Computed values

B3LYP gives copper diphosphide (space group P2₁/c) (single point on the r2SCAN geometry) a calculated band gap of 2.03 eV. As measured, CuP2 (P21/c) has a band gap of 1.51 eV (optical absorption edge at room temperature).

HSEsol predicts that HfPtSn (space group F4̄3m) has a calculated band gap of 1.26 eV.

r2SCANh predicts that rock salt cesium fluoride (space group Fm3̄m) has a calculated band gap of 7.06 eV. Experiment gives it a band gap of 9.8 eV (NaCl structure).

LC-ωPBE gives iridium diselenide (space group Pnma) (single point on the r2SCAN geometry) a calculated band gap of 5.05 eV. When IrSe2 (Pnma) is measured, the optical gap is 1.0 eV (orthorhombic, polycrystal, p-type, approximate value).